DFT results

We ran r2SCAN meta-GGA on orthorhombic FeNbSi (Pnma, #62) and found that its cell volume per atom is 13.9 A^3/atom.
When monoclinic Mo2NiO7 (C2/c, #15) is calculated with r2SCAN meta-GGA, the cell volume per atom is 11.3 A^3/atom.
Measurements on AlBCaO4 (Ccc2) find a volume of 12.89 Å³/atom (diffraction). When triclinic AlBCaO4 (P1, #1) is calculated with r2SCAN meta-GGA, the cell volume per atom is 10.8 A^3/atom.
When tetragonal BiMg2Rh4Y (P4/mmm, #123) is calculated with r2SCAN meta-GGA, the cell volume per atom is 16.8 A^3/atom.
When orthorhombic BrO2STl (Pmmn, #59) is calculated with r²SCAN+rVV10, the cell volume per atom is 22.6 A^3/atom.
When orthorhombic CrGeMnO6 (Pmn21, #31) is calculated with r²SCAN+U, the cell volume per atom is 9.4 A^3/atom.
When CaZnF4 (I41/a) is measured, the volume is 13.00 Å³/atom (diffraction). We ran r2SCAN meta-GGA on CaZnF4 (I41/a) and found that its cell volume per atom is 12.7 A^3/atom.
We ran r2SCAN meta-GGA on hexagonal Al3FeNi2Y3 (P-62m, #189) and found that its cell volume per atom is 18.4 A^3/atom.
We ran r2SCAN meta-GGA on monoclinic C3MnN3Ni (C2/m, #12) and found that its cell volume per atom is 13.9 A^3/atom.
When Mn2MoGe (I4/mmm) is calculated with r2SCAN meta-GGA, the cell volume per atom is 14.2 A^3/atom.
We ran r2SCAN meta-GGA on cubic Ba2K2Pt3 (I213, #199) and found that its cell volume per atom is 30.6 A^3/atom.
When trigonal BrCd4CsS4 (P3m1, #156) is calculated with r2SCAN meta-GGA, the cell volume per atom is 28.4 A^3/atom.
When cubic ordered Be3As1.5P0.5 (Ia-3, #206) is calculated with r2SCAN meta-GGA, the cell volume per atom is 14.4 A^3/atom.
We ran r2SCAN meta-GGA on orthorhombic Lu2MnPd2 (Cmce, #64) and found that its cell volume per atom is 20.1 A^3/atom.
We ran r2SCAN meta-GGA on K2V2O5 (Fdd2) and found that its cell volume per atom is 17.5 A^3/atom.
We ran r2SCAN meta-GGA on YRhTl5 (P4/mmm) and found that its cell volume per atom is 24.8 A^3/atom.